Simulation summary

rSCAN predicts that MAX-phase V₂CGe has a mean atomic volume of 12 Å3/atom. DFT-PBE predicts that ordered GaAs₀.₅Sb₀.₅ (space group P3m1, trigonal) (remark: without LO-TO splitting) has a highest optical phonon frequency at Γ of 242 cm^-1. DFT-PBE predicts that NiAs-type chromium monoantimonide (-1% [112̄0] uniaxial strain) has an average DOS within approximately ±0.2 eV of the Fermi level of 0.553 states/eV per atom, an average Fermi velocity of 4.687 10⁵ m/s, a spin polarisation of the electronic states near the Fermi level of 34.20 %, a maximum spin magnetic moment on a single atom of 2.849 μB, a strain-induced change in total energy of 0.598 meV atom⁻¹ and an applied uniaxial stress (σ > 0 for tension) of -0.863 GPa. As measured, CrSb (P63/mmc) has an ordered moment of 3.2 μB (for Cr, give or take 0.4, at 25 K, by polarised neutron diffraction, on a single crystal). DFT-PBEsol predicts that VPbN₂ (space group R3̄m, rhombohedral) (pressure: 4 GPa) has a (V − V0)/V0 of -2.691 %.